1. Al₂O₃ (space group C2/c, No. 15): PBE0@PBE calculated direct band gap 7.211 eV; vs measured: Al2O3 (α (sapphire), R-3c): band gap = 8.8 eV
2. 2H-GaSb: LDA heat of formation -0.1 eV/atom; vs measured: GaSb (F-43m): formation enthalpy = -41.9 kJ/mol
3. beta′-ZnAg (space group Pm-3m): GGA-PBEsol near-Fermi-level density of states (DOS, window half-width ≈ 0.2 eV) 0.240 states/eV per atom, ⟨vF⟩ 14.14 10⁵ m/s, Voigt–Reuss–Hill shear modulus 27.95 GPa, E_VRH 77.60 GPa, elastic modulus C11 123.7 GPa, elastic modulus C12 111.8 GPa; vs measured: C11 = 101.9 GPa (ultrasonic pulse-echo data of Matsuo 1980)
4. Ir₂RhCoAl₄ (space group P4/mmm, No. 123): LDA (remark: doubtful: it includes the strain energy of another functional's geometry) heat of formation -0.9 eV/atom
5. YGe2NbO8 (space group I-4): GGA-PBEsol (remark: doubtful) average nearest-neighbor distance at the 4-coordinate Ge site 1.796 Å
6. Fe₆CoNi (space group Amm2, No. 38): PET-OMat-S (machine-learned potential) Voigt–Reuss–Hill shear modulus 71.09 GPa, E_VRH 186.2 GPa, Poisson's ratio (Hill) 0.310, longitudinal sound velocity vl (polycrystalline) 5.622 km s⁻¹, polycrystalline transverse sound velocity 2.952 km s⁻¹, elastic Debye temperature θD 435.2 K
7. Bi2Te (space group P4/nmm), at 2 GPa: LDA near-Fermi-level density of states (DOS, window half-width ≈ 0.2 eV) 0.578 states/eV per atom
8. SrNaIn₂ (space group Fm3̄m, No. 225), -1.6% uniaxial deformation along [110]: PET-OMat-S (machine-learned potential) lowest zone-centre optic mode frequency (negative when imaginary) 56.47 cm^-1
9. ordered Ba₀.₅Sr₀.₅TaO₃ (space group Amm2, No. 38), at 4 GPa: GGA-PBE average volume per atom 13 Å3/atom
10. SrCoSO₂ (space group P4/mmm, No. 123): LDA near-Fermi-level density of states (DOS, window half-width ≈ 0.2 eV) 0.771 states/eV per atom, spin polarisation in the vicinity of the Fermi level -66.03 %, largest atomic spin magnetic moment 1.601 μ_B
11. SrLaScO₄ (space group I4mm, No. 107): GGA-PBE heat of formation -3.4 eV/atom
12. C15 TaV₂: optB88-vdW heat of formation -0.1 eV/atom
13. Nb₂MoReS₈ (space group Pmm2, No. 25), -1.6% uniaxial deformation along [100]: PBE+D3(BJ) near-Fermi-level density of states (DOS, window half-width ≈ 0.4 eV) 0.249 states/eV per atom, energy relative to the unstrained structure 3.138 meV/atom, uniaxial stress (tension positive) -3.434 GPa
14. ordered Mg₀.₅Zn₀.₅O (space group R3̄m, No. 166), +2% uniaxial deformation along [11̄00], cell otherwise fixed: GGA-PBEsol lowest zone-centre optic mode frequency (negative when imaginary) 149.3 cm^-1
15. ordered Hf₀.₅Zr₀.₅C (space group P4/mmm, No. 123): GGA-PBE lattice constant a 3.309 Å, cell parameter along the c axis 4.679 Å, density 9.519 g/cm3, average distance from each atom to its closest neighbor 2.339 Å
16. YScInN₃ (space group Imm2, No. 44): revPBE calculated band gap 1.2 eV
17. ordered Sc₀.₈In₀.₂N (space group R3̄m, No. 166), +0.8% isotropic strain within the (0001) plane: MACE-MPA-0 (machine-learned potential) energy relative to the unstrained structure 2.079 meV/atom, mean in-plane stress (negative in compression) 3.505 GPa
18. Ca2NCl (space group R-3m), -2% uniaxial strain along [0001]: PBE+D3(BJ) calculated band gap 2.4 eV
19. 3R-TaS2 (space group R3m), at 1 GPa: LDA average volume per atom 18 Å3/atom; vs measured: TaS2 (Fmm2) at ambient pressure: volume = 35.06 Å³/atom (diffraction)
20. PbCdSTe (space group P4/mmm, No. 123), at 2 GPa: PET-OMat-S (machine-learned potential) average volume per atom 28 Å3/atom
21. YNbO4 (space group I-4m2): revTPSS (remark: doubtful) electron band mass 0.45 m_0
22. GaAlSb2 (space group P-4m2), -2% biaxial strain in the (001) plane: GGA-PBE lattice constant a 4.319 Å, cell parameter along the c axis 6.316 Å, density 4.796 g/cm3, average distance from each atom to its closest neighbor 2.674 Å, minimum distance from Al to its nearest neighbors 2.677 Å, d_max from Al to its first coordination shell 2.677 Å
23. WAl₁₂ (space group Im3̄, No. 204): r²SCAN calculated band gap 0.0 eV
24. ordered Sn₀.₅Ge₀.₅Bi₂Te₄, two-dimensional (2D) nanosheet: GLLB-SC calculated direct band gap 1.518 eV
25. 2H-ScCuO₂: PET-OMat-S+D3(BJ) (machine-learned potential) (remark: without LO-TO splitting) highest Γ-point phonon frequency 737 cm^-1
26. ZnSO4 (space group Pnma), +1.6% uniaxial strain along [010], other dimensions held: HSE06@PBE calculated band gap 6.1 eV
27. CoFe (space group Cmmm, No. 65): EAM (force field) average volume per atom 11 Å3/atom; vs measured: CoFe (Pm-3m): volume = 11.66 Å³/atom (diffraction)
28. ZrVTe₈ (space group P422, No. 89), +1% uniaxial deformation along [110]: GGA-PBEsol average transverse strain -0.227 %
29. wurtzite AlSb, -2.4% isotropic strain within the (112̄0) plane: GGA-PBEsol energy relative to the unstrained structure 11.42 meV/atom, mean in-plane stress (negative in compression) -2.586 GPa
30. CoPd (space group P6̄m2, No. 187): GGA-PBEsol lattice constant a 2.659 Å, cell parameter along the c axis 4.190 Å, density 10.70 g/cm3, average distance from each atom to its closest neighbor 2.597 Å, minimum nearest-neighbour distance for Pd 2.597 Å
31. h-ScN: GGA-PBE (remark: doubtful) low-frequency dielectric constant 35; vs measured: ScN (Fm-3m): static permittivity = 29.5 (film, spectroscopic ellipsometry)
32. Cd₃Ga₂SnO₈ (space group Cm, No. 8), +1.2% isotropic strain within the (001) plane: LDA average volume per atom 13 Å3/atom